First-principles data

compound  space group  case  functional  remark  result  experimental value
TaHf2NbSi4  Pmmm  -  PBEsol  -  volume 16.2 Å³/atom  -
CoF$_3$  Pm-3m  -  MACE-MPA-0 (machine-learned potential)  -  volume 14.5 Å³/atom  CoF3 (R-3c): volume = 12.09 Å³/atom (diffraction)
Li$_3$NbTe$_3$S  R3m  -  PBEsol  -  effective mass of electrons 1.36 mₑ  -
monoclinic ZrO$_2$  P2$_1$/c  -  r²SCAN  -  d$_{min}$(Zr–any atom) 2.055 Å  -
ordered AlAs$_{0.5}$Sb$_{0.5}$  R3m  +1.5% biaxial strain in the (0001) plane  LDA  doubtful  strain energy 4.562 meV per atom  -
Ge2ZrTiO6  Pmm2  -  SevenNet-l3i5 (machine-learned potential)  -  E$_{form}$ -2.19 eV atom⁻¹  -
MgZn$_2$O$_3$  R3  at 15 GPa  GW (G0W0@PBEsol)  -  calculated energy band gap 3.35 eV  MgZn2O3 (alloy, P63mc): band gap = 3.99 eV (film, optical transmission)
YP  Fm-3m  -  PBE  -  K$_0$ 86 GPa  -
Bi5SbSeTe8  -  sheet, +0.75% uniaxial strain along a shortest lattice vector  PBE0@PBE  -  IP 5.82 eV  -
ordered Sc$_{0.5}$Ga$_{0.5}$N  P3m1  -  PBEsol  -  density ρ 4.633 g/cm^3; mean nearest-neighbor separation 1.984 Å; lattice parameter along the a axis 3.359 Å; c 5.235 Å; average Ga-site bond length (4 nearest neighbors) 1.996 Å  -
2H-SiC  P63mc  -0.8% biaxial strain in the (10-10) plane  PET-OMAD-S (machine-learned potential)  -  strain energy 2.312 meV per atom; mean in-plane normal stress in the tension-positive convention -4.498 GPa  -
Ge$_2$BiSb$_3$Te$_8$  -  two-dimensional structure, +2.25% biaxial strain in its plane  r²SCAN  doubtful  IP 4.82 eV  -
Fe$_4$Co$_3$Ni  Im-3m  -  MEAM (force field)  -  volume 11.6 Å³/atom  -
Ta$_2$O$_5$  Pmmn  +3% biaxial strain in the (100) plane, other dimensions held  PW91  -  effective mass of electrons 0.52 mₑ  -
PtAuSn6Bi2  C2  -  PBE  -  mean density of states in a window of roughly ±0.2 eV centred on E$_F$ 0.416 states/eV per atom  -
Ba2RuSnO6  P4/mmm  under biaxial strain of +1% in the (001) plane  HSEsol  doubtful  largest local spin magnetic moment μ$_{spin}$ 1.189 μ_B  -
BaSrTi$_2$O$_6$  Pmm2  at 6 GPa  LDA  -  volume 11.5 Å³/atom  -
ScAlN2  P4/mmm  +2.4% biaxial strain in the (100) plane  SevenNet-l3i5 (machine-learned potential)  -  strain energy 16.54 meV per atom; mean in-plane normal stress in the tension-positive convention 10.48 GPa  -
InGaB$_2$N$_4$  P-42m  -  SevenNet-l3i5+D3(BJ) (machine-learned potential)  -  K$_0$ 211 GPa  -
hexagonal NbB$_2$  -  at 10 GPa  PBEsol  -  calculated energy band gap 0.00 eV  NbB2 (AlB2 type, P6/mmm) at ambient pressure: band gap = 0 eV (a metal, no gap)
MnCoNi2  Pmmm  -0.5% uniaxial strain along [001]  r²SCAN  -  calculated energy band gap 0.00 eV  -
Cu$_2$InAlO$_4$  P-3m1  -  WC  -  frequency of the lowest Γ-point optical mode (negative values denote imaginary frequencies) 40.33 cm⁻¹  -
YInAl$_2$O$_6$  R32  -3% biaxial strain in the (0001) plane  PET-OMAD-S+D3(BJ) (machine-learned potential)  -  volume 9.4 Å³/atom  -
Ni2GeSi  P21  -2.4% biaxial strain in the (001) plane  PBEsol  -  lattice parameter along the a axis 4.476 Å; length of lattice vector b 4.417 Å; c 4.790 Å; density ρ 7.652 g/cm^3; mean nearest-neighbor separation 2.342 Å; shortest center-to-vertex distance in the Ni coordination polyhedron 2.316 Å  -